- Na₃Ag₂AuC₆ (space group C2/m): optB86b-vdW cell volume per atom 18.1 Å^3/atom
- HfTiSi (space group P4/nmm): r2SCAN+SOC cell volume per atom 17.1 Å^3/atom
- Rb₂AuCl (space group Fm-3m): PET-OMat-S (machine-learned potential) cell volume per atom 35.3 Å^3/atom
- AuSb (space group Fm-3m): PET-OMAD-S (machine-learned potential) cell volume per atom 22.6 Å^3/atom
- MoRh₅ (space group P-62m): DFT (r2SCAN) cell volume per atom 13.9 Å^3/atom
- Zr₆NiIn₂ (space group P-62m): DFT (PBEsol) cell volume per atom 20.9 Å^3/atom
- Pb₂Sn₂Se₂TeS (space group Cm), +0.8% uniaxial deformation along [010]: DFT (PBEsol) cell volume per atom 27.9 Å^3/atom
- Ti₂CuAl₃ (space group R-3m): DFT (r2SCAN) cell volume per atom 15.1 Å^3/atom
- B2 RuAl, -4.5% uniaxial deformation along [111]: vdW-DF-cx cell volume per atom 13.0 Å^3/atom [experiment: unstrained RuAl (Pm-3m): volume 13.39 Å³/atom (diffraction)]
- Rb₂AuF (space group R-3m): SG4 cell volume per atom 30.3 Å^3/atom
- CsRbLiInH₆ (space group P3m1), ε_biax = -1.6% in the (0001) plane: DFT (r2SCAN) cell volume per atom 16.6 Å^3/atom
- YAgCu (space group I4mm): r2SCAN-L cell volume per atom 19.6 Å^3/atom
- Sc₂CuGa₃ (space group Pmm2): MACE-MPA-0 (machine-learned potential) cell volume per atom 17.3 Å^3/atom
- Co2NiAl3 (space group C2/m): hybrid DFT (HSE06) cell volume per atom 11.7 Å^3/atom
- Ga₂SiTe (space group I-42d): DFT (LDA) cell volume per atom 25.0 Å^3/atom
- Sn₁₁C (space group P3m1): MACE-MPA-0 (machine-learned potential) cell volume per atom 32.7 Å^3/atom
- Cd3Au2Zn (space group P4/mmm): DFT (r2SCAN) cell volume per atom 18.7 Å^3/atom
- Ti₃Mo₃Ge₂Si (space group P-62m), +2% uniaxial deformation along [0001]: DFT (LDA) cell volume per atom 14.9 Å^3/atom
- ScPt₂Cd (space group I-4m2): AM05 cell volume per atom 16.6 Å^3/atom
- MgPtPd₂ (space group P4/mmm), ε_biax = +2% in the (001) plane: optPBE-vdW cell volume per atom 15.9 Å^3/atom
- half-Heusler TiNiSb: MS2 cell volume per atom 16.9 Å^3/atom [experiment: volume 16.92 Å³/atom (diffraction)]
- Ac₂NOCl (space group I-4m2): DFT (LDA) cell volume per atom 22.2 Å^3/atom
- Y₂Ag₄GaSi₃ (space group Amm2): MACE-MPA-0 (machine-learned potential) cell volume per atom 19.1 Å^3/atom
- LiHfNO (space group P-6m2): SCAN cell volume per atom 11.8 Å^3/atom